crystal	space group	theory	result	experiment
colquiriite lithium calcium hexafluoroaluminate	-	BLYP	volume 12 Å^3/atom	volume = 11.63 Å³/atom (diffraction)
rock-salt europium monosulfide	Fm3̄m, #225	PET-OMat (a learned potential that was trained on PBE), at its own relaxed structure and not DFT's	volume 25 Å^3/atom	volume = 26.58 Å³/atom (diffraction)
Zr2InC MAX phase	P63/mmc	DFT-LDA	bulk elastic modulus 137 GPa	bulk modulus = 127 GPa (MAX phase)
rhombohedral BFO	-	PBE+U	G_iso 39.3 GPa; isotropic Young's modulus 104 GPa; Poisson's ratio (polycrystalline average) 0.325; elastic stiffness c11 204 GPa; elastic stiffness c12 108 GPa; elastic stiffness c13 44.8 GPa	C11 = 215 GPa (by acoustic pump-probe spectroscopy, on a single crystal)
pyrochlore yttrium dititanate	-	r2SCAN, harmonic	top Γ-point phonon frequency ν_max with the long-range dipole-dipole (LO-TO) correction 785 cm^-1	-
hemimorphite (Zn₄Si₂O₇(OH)₂·H₂O)	-	r2SCANh	calculated band gap 4.8 eV	-
antifluorite Mg2Sn	Fm-3m	BLYP	bulk elastic modulus 36 GPa	bulk modulus = 41 GPa
Tb3Fe5O12	Ia-3d	r²SCAN	elastic stiffness c44 75.4 GPa; elastic stiffness c66 75.4 GPa	-